Computed values

Task: estimate the GGA-PBE result for the (11-20) surface of GaP (R-3m) (3.9 Å film).
Answer: valence band maximum below the vacuum level 5.0 eV
As measured, GaP (F-43m) has an ionisation energy of 6.01 eV.

Task: estimate the r²SCAN result for a (112̄0) slab of MnZnS₂ (P3m1) (7.7 Å thin film) (remark: not the ground state).
Answer: valence band maximum below the vacuum level 5.4 eV

Task: estimate the PBE0@PBE result for a sheet of MoO3-II (P21/m) (2 layers).
Answer: valence band maximum below the vacuum level 10.0 eV
Measurements on MoO3 (Pnma) find an ionisation energy of 9.5 eV.

Q: What does HSE give for a (101) slab of nickel monosulfide (P4₂/mmc) (8.5 Å thin film)?
A: The valence band maximum below the vacuum level is 6.1 eV.

Task: estimate the GGA-PBE result for the (110) surface of ScInN2 (P4/mmm) (4.6 Å film).
Answer: valence band maximum below the vacuum level 3.8 eV

Q: What does GGA-PBEsol give for a (110) slab of chalcopyrite NaPN₂ (I4̄2d) (10.5 Å thin film)?
A: The valence band maximum below the vacuum level is 5.2 eV.

Task: estimate the LDA result for the (110) surface of rock-salt PbSe (Fm-3m) (17.6 Å film).
Answer: valence band maximum below the vacuum level 5.0 eV

Task: estimate the HSE06@PBE result for a (112̄0) slab of Li₂NbBiO₆ (R3̄) (5.3 Å thin film).
Answer: valence band maximum below the vacuum level 8.0 eV

Task: estimate the rev-vdW-DF2 result for a (010) slab of Sr₃As₄ (Fdd2) (8.9 Å thin film).
Answer: valence band maximum below the vacuum level 3.4 eV

Task: estimate the HSE06@PBE result for the (11-20) surface of MgCdZn2O4 (P3m1) (5.0 Å film).
Answer: valence band maximum below the vacuum level 7.1 eV

Q: What does LAK give for the (100) surface of AlB2N3 (Imm2) (4.1 Å film)?
A: The valence band maximum below the vacuum level is 5.7 eV.

Q: What does GGA-PBEsol give for the (111) surface of Cu2O (Pn-3m) (9.8 Å film)?
A: The valence band maximum below the vacuum level is 4.9 eV.
Measurements on the (111) surface of Cu2O (Pn-3m) find an ionisation energy of 5.62 eV (cuprite, simple cubic, (111) face, 300 K, photoemission with 6 eV laser light).

Q: What does GGA-PBEsol give for a (001)-oriented film of zirconium germanate (≈10 Å thick, O → S substitution at the outermost O sites)?
A: The valence band maximum below the vacuum level is 6.0 eV.

Task: estimate the HSE06@PBE result for an atomically thin sheet of 2H-WSSe (1L nanosheet) (remark: doubtful).
Answer: valence band maximum below the vacuum level 5.2 eV

Q: What does LDA give for a (112̄0) slab of K₂ClI (R3̄m) (6.8 Å thin film)?
A: The valence band maximum below the vacuum level is 5.5 eV.

Task: estimate the HSEsol result for a (112̄0) slab of Hg₂Zn₃S₅ (R3m) (5.9 Å thin film).
Answer: valence band maximum below the vacuum level 6.6 eV

Q: What does HSE06@PBE give for a (0001) slab of stannic oxide (P3₁21) (12.8 Å thin film)?
A: The valence band maximum below the vacuum level is 8.8 eV.
Experiment gives SnO2 (rutile, P42/mnm) an ionisation energy of 8.5 eV.

Task: estimate the LDA result for a (110) slab of cubic mercuric telluride (F4̄3m) (4.7 Å thin film).
Answer: valence band maximum below the vacuum level 5.2 eV
As measured, HgTe (F-43m) has an ionisation energy of 5.5 eV (photoelectric threshold).

Q: What does GGA-PBE give for a (0001) slab of hexagonal gadolinium(III) chloride (6.1 Å thin film)?
A: The valence band maximum below the vacuum level is 7.1 eV.

Q: What does GGA-PBEsol give for a (001) slab of LiAgF₄ (P2₁/c) (8.1 Å thin film)?
A: The valence band maximum below the vacuum level is 8.8 eV.

Task: estimate the GGA-PBEsol result for the (100) surface of monoclinic AlGaO3 (C2/m) (11.8 Å film).
Answer: valence band maximum below the vacuum level 7.2 eV

Q: What does HSE06@PBE give for a (110)-oriented film of indium(III) arsenide (thickness: approx. 11 Å)?
A: The valence band maximum below the vacuum level is 5.2 eV.

Q: What does r²SCAN give for a (010) slab of lutetium tantalate (Pc) (15.1 Å thin film)?
A: The valence band maximum below the vacuum level is 7.6 eV.

Task: estimate the HSE06@PBE result for a (110) slab of Si₃C₂Ge (C222₁) (13.7 Å thin film).
Answer: valence band maximum below the vacuum level 5.0 eV

Q: What does GGA-PBEsol give for a (112̄0) slab of MgZnSe₂ (P3m1) (6.1 Å thin film)?
A: The valence band maximum below the vacuum level is 6.0 eV.

Q: What does GGA-PBE give for a (112̄0) slab of GaAlPSb (R3m) (6.2 Å thin film)?
A: The valence band maximum below the vacuum level is 5.0 eV.

Q: What does GGA-PBEsol give for a (110) slab of magnesia (Fm3̄m) (8.9 Å thin film)?
A: The valence band maximum below the vacuum level is 4.7 eV.
In experiments on MgO (Fm-3m), the ionisation energy is 6.7 eV (MIES).

Task: estimate the GGA-PBE result for a (010) slab of GeSc₂SeTe₃ (Imm2) (5.9 Å thin film).
Answer: valence band maximum below the vacuum level 4.7 eV

Task: estimate the r²SCAN+D3(BJ) result for an atomically thin sheet of bismuth telluride chloride (P6₃mc) (2 monolayers) (remark: doubtful).
Answer: valence band maximum below the vacuum level 7.1 eV

Task: estimate the r²SCAN result for a (010) slab of aluminium niobate (Pbcn) (11.3 Å thin film).
Answer: valence band maximum below the vacuum level 7.1 eV

Task: estimate the r²SCAN result for an atomically thin sheet of W₂MoTe₄Se₂.
Answer: valence band maximum below the vacuum level 5.0 eV

Task: estimate the GGA-PBEsol result for a (112̄0) slab of SnSi₃ (R3m) (hydrogen-terminated film, 8.1 Å thick).
Answer: valence band maximum below the vacuum level 4.7 eV